Computed values

Al2 Hf1 O6 Sr1 (R32, #155) by SCAN (remark: doubtful: it includes the strain energy of another functional's geometry) → E_f -3.37 eV per atom
PdFe (P4/mmm), on the lattice of NiFe by EAM (force field) → Voigt–Reuss–Hill shear modulus 69.30 GPa, polycrystalline Young's modulus (Hill) 194.3 GPa, C11 499.7 GPa, C12 178.8 GPa, C13 310.2 GPa, C33 375.9 GPa
Fe2 Ni3 Pt3 (P4mm, #99), +1% biaxial strain in the (001) plane by EAM (force field) → V/N 12.2 Å³/atom
Pb8 S7 Se1 (P2/m, #10), -1.5% biaxial strain in the (001) plane by DFT-r2SCAN → calculated energy gap 0.43 eV
Cd1 Mg1 Te2 (P3m1, #156), +3% uniaxial strain along [11-20] by PET-MAD-S 1.6 (machine-learned potential) → strain energy 3.428 meV atom⁻¹, tension-positive uniaxial stress 1.041 GPa
Ca1 Mg2 N2 (P-3m1, #164) by RPBE → calculated lowest direct bandgap 1.767 eV [experiment: band gap 3.2 eV (trigonal P-3m1, powder, 300 K, diffuse reflectance)]
O4 Si1 Sn1 (F-43m, #216) by AM05 → Hill-averaged Poisson ratio 0.421, longitudinal sound speed in the polycrystalline material 6.963 km s⁻¹, polycrystalline transverse sound velocity 2.567 km s⁻¹, elastic-constant Debye temperature TD 305.0 K
Ge1 N8 Si5 (I-4, #82) by HSE06@PBE → calculated energy gap 5.14 eV
Ag1 Mn1 (Pm-3m, #221) by r2SCAN+rVV10 (remark: not the ground state) → mean density of states in a window of roughly ±0.2 eV centred on EF 0.458 states/eV per atom, average electron speed at the Fermi level 8.373 10⁵ m/s, near-EF spin polarization -35.98 %, maximum local spin moment 4.157 μB
Co7 Ir3 (P3m1, #156) by DFT-PBEsol → total magnetic moment per atom 1.13 Bohr magnetons per atom
CdGa2Se4 (Aem2) by DFT-PBEsol → E_f -0.57 eV per atom
NaLiPd6 (C2/m) by PET-OMat-S (machine-learned potential) → E_f -0.12 eV per atom
C5 Cr1 Ti4 (R-3m, #166) by DFT-PBE → V/N 9.8 Å³/atom
tetragonal PbTiO3 (P4mm) by DFT-PBEsol → V/N 12.6 Å³/atom [experiment: volume 12.67 Å³/atom (158 K, diffraction)]
Nb3 Se8 Ta1 (P2/m, #10), +1.5% biaxial strain in the (100) plane, other dimensions held by SevenNet-l3i5 (machine-learned potential) → strain energy 5.194 meV atom⁻¹, average in-plane stress (tensile positive) 2.356 GPa
F5 Nb1 (I4/m, #87), on the lattice of BiF5 by PBE+D3(BJ) → softest optical mode frequency at q = 0 (negative if unstable) -257.1 cm⁻¹, one-third of the trace of the high-frequency dielectric tensor 2.374